MnSeO₃ (manganese selenite) [Pnma] | HSE06 hybrid DFT | computed smallest direct band-gap energy Eg,dir: 4.61 eV
Na₃PSe₄ (sodium tetraselenophosphate) [P-42₁c] | HSE06 hybrid DFT | computed bandgap energy: 2.09 eV
RbFeSBr2 [Cmcm] | r2SCAN+rVV10 | computed bandgap energy: 1.71 eV
Cs₂CaVI₆ [Fm-3m] | GGA-PBE | cell volume per atom: 42.9 Å^3/atom
NbMnZn [P-62m] | r2SCAN meta-GGA | cell volume per atom: 15.4 Å^3/atom
FeCrS₃ [Pnma] | r2SCAN+rVV10 | cell volume per atom: 18.2 Å^3/atom
Sr₄Mn₂Ga₂O₁₁ [Cmmm] | r2SCAN meta-GGA | highest magnetic moment on any atom: 2.42 μB | μ_0M_s: 0.00 T | E(lowest non-FM order) − E(FM): -52 meV per magnetic atom [experiment: Sr2MnGaO5.5 (alloy, P4/mmm): ordered moment 2.1 μB (for Mn, neutron powder diffraction)]
LaSb₃F₁₂ [R3m] | r2SCAN+D3 | crystallographic density Dx: 5.17 g/cm³ | E_compound − E_competing phases: 56 meV/atom
LiLaTeF₂ [R-3m] | HSE06 hybrid DFT | computed bandgap energy: 3.43 eV
CsCoPdF5 [Imma] | r2SCAN+U | crystallographic density Dx: 4.99 g/cm³ | E_compound − E_competing phases: -14 meV/atom
CoZnGe [Imm2] | r2SCAN meta-GGA | ΔHf: -0.05 eV atom⁻¹
HfNi₃Al₂ [P6₃/mmc] | r2SCAN meta-GGA | cell volume per atom: 13.4 Å^3/atom
K2LiYF6 [Fm-3m] | r2SCAN meta-GGA | compression modulus: 46 GPa
Nd₂Th₂Si₃S [P4/mmm] | r2SCAN+rVV10 | ΔHf: -1.15 eV atom⁻¹
Cs₂Pd₃Se₅ [R-3m] | HSEsol | cell volume per atom: 29.3 Å^3/atom
LiFePdF₆ [P-42₁m] | r2SCAN+U | ΔHf: -2.33 eV atom⁻¹
K₂MnIrO₆ [Fm-3m] | GGA-PBE | cell volume per atom: 11.7 Å^3/atom
(S2N2)(SF2)2 [P-1] | r2SCAN+D4 | ΔHf: -0.39 eV atom⁻¹
Hf₄Ag₃ [I4/mmm] | r2SCAN meta-GGA | crystallographic density Dx: 12.39 g/cm³ | E_compound − E_competing phases: 18 meV/atom | E_coh: 4.96 eV atom⁻¹ | N(EF): 0.52 per eV per atom
Cs₂BaSnTe₄ [I-42m] | r2SCAN+rVV10 | cell volume per atom: 42.5 Å^3/atom
Ca₂Pt [Pa-3] | GGA-PBE | cell volume per atom: 29.6 Å^3/atom
ReCN [P63mc] | r2SCAN meta-GGA | magnetization M: 0.00 Bohr magnetons per atom
CaCo₄O₅ [Pna2₁] | r2SCAN+U | highest magnetic moment on any atom: 2.47 μB | μ_0M_s: 0.00 T | E(lowest non-FM order) − E(FM): -43 meV per magnetic atom
NaIF₆ [R-3] | HSE06 hybrid DFT | computed bandgap energy: 5.39 eV
Zr₂H₃ [Ia-3d] | GGA-PBEsol | crystallographic density Dx: 6.11 g/cm³ | N(EF): 0.31 per eV per atom
LaCoC₂ [Amm2] | r2SCAN meta-GGA | modulus of rigidity (G): 80 GPa | modulus of elasticity: 204 GPa
B₂H₆ (diborane) [P2₁/c] | CCSD(T) on pairs of molecules (with Hartree-Fock, MP2 and D4 for the rest) | CCSD(T) lattice energy: 22.9 kJ mol⁻¹
LiAuCl₂ [P4₂/mbc] | r2SCANh | magnetization M: 0.00 Bohr magnetons per atom
VO₂ (vanadium dioxide) [P6₃/m] | r2SCAN+U | cell volume per atom: 20.2 Å^3/atom [experiment: VO2 (P21/c): volume 9.79 Å³/atom (diffraction)]
NaCl-type lanthanum monosulfide | the RPA on formation and cohesion (on PBEsol's orbitals) | ACFDT-RPA formation energy: -2.28 eV atom⁻¹ [experiment: formation enthalpy -109 kcal/mol (298 K)]
Fe₇InN₂ [Fm-3m] | r2SCAN meta-GGA | crystallographic density Dx: 7.78 g/cm³ | E_compound − E_competing phases: 78 meV/atom | E_coh: 4.46 eV atom⁻¹ | N(EF): 0.68 per eV per atom
TiRuP [Pnma] | r2SCAN+rVV10 | computed bandgap energy: 0.00 eV [experiment: TiRuP (phase not stated): band gap 0 eV (a metal, no gap)]